Simulation summary

We ran r2SCAN on zirconium sulfide (Zr4S5) (space group #12) and found that its minimum plasma frequency over polarization directions is 0.90 eV, its median-to-maximum ratio of the plasma frequencies along the three principal axes is 0.38, its solar absorption efficiency of a flat surface is 41 %, its daylight transmittance at a film thickness of 10 nm is 32 %, its −ε′/ε″ (633 nm) is 0.65 and its reflectivity R(λ = 633 nm) is 69 %.
When intermetallic ScZr2 (space group #191) is calculated with PBEsol, the cell volume per atom is 22.1 Å³/atom.
We ran r2SCAN on Ni15Zn4As (space group P4/mmm) and found that its B0 is 196 GPa.
We ran PBEsol on intermetallic Li2Ir (space group #191) and found that its heat of formation is -0.13 eV per atom.
We ran r²SCAN+rVV10 on Na3Se4 (space group P-6m2) and found that its heat of formation is -0.77 eV per atom.
Measurements on SnS2 (P-3m1) find a smallest direct gap of 2.88 eV (CdI2 type (C6), direct transition, optical absorption), a band gap of 2.34 eV (indirect absorption edge at 5-300 K) and a density of 4.5 g/cm³ (hexagonal). When 2H-SnS2 (space group #164) is calculated with HSE06+D3, the computed smallest valence-to-conduction band separation at the same k-point is 2.84 eV, the computed energy gap including spin-orbit interaction is 2.19 eV, the mass per unit volume is 4.65 g/cc and the ΔE vs. competing phases is -81 meV/atom.
When Se2S (space group #14) (temperature: 900, bands: hse06, carriers: electrons, doping: 19) is calculated with derived from AMSET without the carriers' screening of phonons (r²SCAN's bands fitted to HSE06's, with spin-orbit coupling), and from the phonons' Boltzmann equation (r²SCAN+rVV10), the peak n-type ZT at 900 K with the lattice thermal conductivity scaled from 300 K is 1.99.
We ran r2SCAN on HfSnO4 (space group P21/c) and found that its mass per unit volume is 8.29 g/cc, its ΔE vs. competing phases is 29 meV/atom and its cohesion energy is 6.30 eV per atom.
When Cu2AgPSe4 (space group #121) (temperature: 600, bands: hse06, carriers: holes, doping: 19) is calculated with AMSET without the carriers' screening of phonons (r²SCAN's bands fitted to HSE06's, with spin-orbit coupling), the S (AMSET, p = 10¹⁹ cm⁻³, T = 600 K) is 414 μV K⁻¹, the AMSET-calculated p-type power factor maximized over carrier concentration at 600 K is 34.1 μW/(cm K²), the maximum p-type power factor along the best axis at 600 K from AMSET is 35.2 μW/(cm K²), the p-type power factor anisotropy at 600 K (AMSET, best-axis peak over worst-axis value at the same doping) is 1.1 and the maximum p-type thermoelectric figure of merit at 600 K (assumed κL) is 0.95.
We ran r²SCAN, for the best-conducting or the mean polarisation on Cu2Si2As3P (space group #31) (wavelength: 633, thickness: 10) (remark: above a zero of ε1 at 1.77 eV that is too damped to count) and found that its lowest plasmon energy ħω_p (highest-conductivity or averaged polarization) is 17.47 eV.
We ran r2SCAN on ordered Ta1.5Nb1.5Sn (space group #155) and found that its mass per unit volume is 11.82 g/cc, its ΔE vs. competing phases is 7 meV/atom, its cohesion energy is 6.36 eV per atom and its N(EF) is 1.44 per eV per atom.
We ran r2SCAN on the (1 0 -1) surface of intermetallic Hf3ZrNb2Al2 (space group #6) and found that its surface energy γ is 2.07 J m-2.
We ran r2SCAN on GaZnPS (space group #160) and found that its mass per unit volume is 4.12 g/cc, its ΔE vs. competing phases is 25 meV/atom and its cohesion energy is 3.39 eV per atom.
When LiGaO2 (Pna21) is measured, the volume is 10.75 Å³/atom (diffraction). When LiGaO2 (space group Cm) is calculated with HSE06, the cell volume per atom is 10.7 Å³/atom.
When bismuth nickel oxide (BiNi6O8) (space group #225) is calculated with r2SCAN, the heat of formation is -0.94 eV per atom.
When Cd3Cu3Ag3Sb4S12 (space group #146) is calculated with r2SCAN, the cell volume per atom is 23.4 Å³/atom.
When intermetallic Pd2Au3 (space group #63) (spin-orbit: if heavy) is calculated with the Boltzmann equation for a metal (on r²SCAN's electron-phonon coupling, with PBEsol's spin-orbit correction), the phonon contribution to the electrical resistivity at 300 K at the r2SCAN level, with any spin-orbit coupling (SOC) correction included is 3.34 μΩ-cm, the r2SCAN electron-phonon resistivity at 300 K in the lowest-resistivity direction, including any SOC correction is 2.65 μΩ-cm, the resistivity anisotropy ρ_max/ρ_min (r2SCAN, with any spin-orbit correction) is 1.66, the electron mean free path λ at 300 K (r2SCAN, with any SOC correction) is 43.5 nm, the Drude relaxation time at 300 K (r2SCAN, with any spin-orbit correction) is 51.4 fs and the r2SCAN resistivity of a square wire of width 8 nm at 300 K, including any spin-orbit correction is 20.8 μΩ-cm.
We ran HSE06 on Ga3ScHO5 (space group #12) and found that its computed E_gap is 2.10 eV.
We ran r2SCAN on lithium zirconium sulfide (Li2Zr7S9) (space group #164) and found that its heat of formation is -1.79 eV per atom.
We ran r²SCAN with independent particles and HSE06's gap, at 589 nm on LuSb3O6 (space group R-3) (gap: HSE06, wavelength: 589, thickness: 500) and found that its refractive index at 589 nm (for photon energies below the direct gap) is 2.27 and its optical birefringence at λ = 589 nm (provided ħω is below the direct bandgap) is 0.077.
We ran strained cells' stresses (r²SCAN+rVV10) on lithium tantalum iodide (LiTaI6) (space group #148) (temperature: 900, bands: hse06, carriers: holes, doping: 19) and found that its AMSET input longitudinal modulus is 35 GPa.
We ran r²SCAN, with HSE06's ε∞ on KRuO3 (space group P63/mmc) and found that its highest optical phonon frequency for q → 0 including the nonanalytic term is 791 cm-1 and its maximum refractive index n over all polarization directions is 3.12.
We ran r²SCANh on gallium selenide (Ga2Se5) (space group #18) and found that its electronic dielectric constant is 6.93, its lowest optical phonon frequency at Γ is 32 cm-1 and its highest optical phonon frequency for q → 0 including the nonanalytic term is 294 cm-1.
When strontium copper oxide (Sr5Cu2O8) (space group #139) is calculated with AMSET without the carriers' screening of phonons (r²SCAN's bands fitted to HSE06's, with spin-orbit coupling), the hole mobility at 600 K (AMSET) is 2 cm2/V·s, the AMSET-calculated p-type power factor maximized over carrier concentration at 600 K is 2.7 μW/(cm K²), the S (AMSET, p = 10¹⁹ cm⁻³, T = 600 K) is 449 μV K⁻¹, the maximum p-type thermoelectric figure of merit at 600 K (assumed κL) is 0.15, the second-best-axis μp at 600 K computed with AMSET is 3 cm2/V·s and the inverse hole lifetime due to polar phonons in the impurity-free crystal at 600 K is 551.1 per ps.